Simulation summary

DFT (PBEsol) gives Al2 Ru1 (I4/mmm) an elastic constant C$_{44}$ of 173.8 GPa, a Poisson's ratio from the Hill-averaged bulk and shear moduli of 0.212, a polycrystalline longitudinal sound velocity of 7.455 km/s, a S-wave velocity of the polycrystalline material of 4.507 km/s and an elastic-constant Debye temperature T$_{D}$ of 620.2 K. Measurements on Al2 Ru1 (orthorhombic TiSi2 type, Fddd) find a Debye temperature of 520 K (ceramic, from elastic constants, ultrasonic pulse echo).
DFT (PBE) gives Nb1 O4 V1 (Cmmm) a net spin moment of 0.3 μB/atom.